First-principles data

At the PET-OMat-S (machine-learned potential) level, InGaNAs (Pmm2) shows a volume of 19.5 Å³ per atom. At the MACE-MPA-0 (machine-learned potential) level, NbK₃O₈ (I4̄2m, #121) shows a volume of 16.3 Å³ per atom. At the DFT (PBE) level, Zn₃Mn (R3̄m, #166) (remark: not the ground state) shows a volume of 14.2 Å³ per atom. As measured, Zn3Mn (Pm-3m) has a volume of 14.38 Å³/atom (diffraction). At the DFT (PBE) level, B2 RuTi (Pm-3m) shows a volume of 14.6 Å³ per atom. In the lab, it shows a volume of 14.47 Å³/atom (diffraction). At the MEAM (force field) level, Ni₃Co₃Fe₂ (P4mm, #99) (uniaxially strained by -0.75% along [110]) shows a volume of 11.2 Å³ per atom. According to DFT (PBE), Hf₂LaKO₆ (Amm2, #38) has a volume of 13.9 Å³ per atom. According to EAM (force field), Al2Cu (I4/mmm) has a volume of 13.4 Å³ per atom. In the lab, Al2Cu (I4/mcm) shows a volume of 14.96 Å³/atom (diffraction). According to rigid-ion Morse (force field), perovskite MgGeO3 (Pnma) (-3% uniaxial strain along [001]) has a volume of 9.3 Å³ per atom. In experiments on unstrained MgGeO3 (C2/c), the volume is 10.88 Å³/atom (293 K, diffraction). At the DFT (PBEsol) level, ZrAl₂SrO₆ (R32, #155) shows a volume of 10.2 Å³ per atom. According to DFT (PBE), Al₄CdMgO₈ (F4̄3m, #216) (-3% (001) biaxial strain) has a volume of 10.1 Å³ per atom. At the PET-MAD-S 1.6 (machine-learned potential) level, Ba3Al3SiGe2 (R32) (+3% biaxial strain in the (0001) plane) shows a volume of 29.2 Å³ per atom. According to rigid-ion Morse (force field), MnZrO3 (R3c) (-1% biaxial strain in the (0001) plane) has a volume of 12.2 Å³ per atom. At the DFT (PBEsol) level, PbBi₂La (P4/mmm, #123) shows a volume of 29.9 Å³ per atom. At the WC level, AlGaAs₂ (P4/mmm, #123) shows a volume of 18.6 Å³ per atom. According to PET-OMat-S (machine-learned potential), BiBa₂SbS₆ (Fm3̄m, #225) has a volume of 27.7 Å³ per atom. According to DFT (PBE), lead zirconate titanate 50/50 (Pb₂ZrTiO₆) (P4/mmm, #123) has a volume of 13.6 Å³ per atom. According to PET-OMat-S (machine-learned potential), NiTi₂HfSi₄ (Pm, #6) (-3% (010) biaxial strain) has a volume of 14.3 Å³ per atom. At the SevenNet-l3i5 (machine-learned potential) level, WGeNi (I4mm) shows a volume of 14.7 Å³ per atom. According to PET-OMat-S (machine-learned potential), Pb₄SeS₃ (Pm3̄m, #221) (+1.2% (001) biaxial strain) has a volume of 28.5 Å³ per atom. At the DFT (PBE) level, Ca2ZrTiO6 (P4/mmm) shows a volume of 13.0 Å³ per atom. At the AM05 level, A15 Nb₃Sb (-2.4% (001) biaxial strain) shows a volume of 17.5 Å³ per atom. Measurements on unstrained Nb3Sb (Pm-3n) find a volume of 18.19 Å³/atom (diffraction). According to PET-OMAD-S (machine-learned potential), GeCSi₂O₈ (P3, #143) (under an applied pressure of 5 GPa) has a volume of 12.8 Å³ per atom. At the DFT (PBEsol) level, Ti2Mo2C3 (R3m) (-1% biaxial strain in the (0001) plane) shows a volume of 11.0 Å³ per atom. At the DFT (r2SCAN) level, fluorite-type tin(IV) oxide (Fm3̄m, #225) shows a volume of 10.9 Å³ per atom. Measurements on SnO2 (P42/mnm) find a volume of 11.92 Å³/atom (diffraction). According to DFT (PBE), CoRh (R3̄m, #166) has a volume of 12.7 Å³ per atom. At the vdW-DF2 level, TaTiSi4 (F222) (at 2.5 GPa) shows a volume of 15.0 Å³ per atom. At the r²SCAN+rVV10 level, indium monoarsenide (InAs) (P4/nmm, #129) shows a volume of 24.3 Å³ per atom. When InAs (F-43m) is measured, the volume is 27.79 Å³/atom (diffraction). According to rSCAN, CdMgGe₂O₆ (R3, #146) (under an applied pressure of 6 GPa) has a volume of 10.2 Å³ per atom. At the DFT (PBE) level, SnMg₂SiO₆ (R3, #146) (+3% (0001) biaxial strain) shows a volume of 10.8 Å³ per atom. At the DFT (PBEsol) level, CdNaP (P6₃mc, #186) shows a volume of 25.0 Å³ per atom. At the rev-vdW-DF2 level, beta-platinous iodide shows a volume of 31.9 Å³ per atom. At the DFT (PBEsol) level, Al₃In₂As₄Sb (R3m, #160) shows a volume of 26.2 Å³ per atom.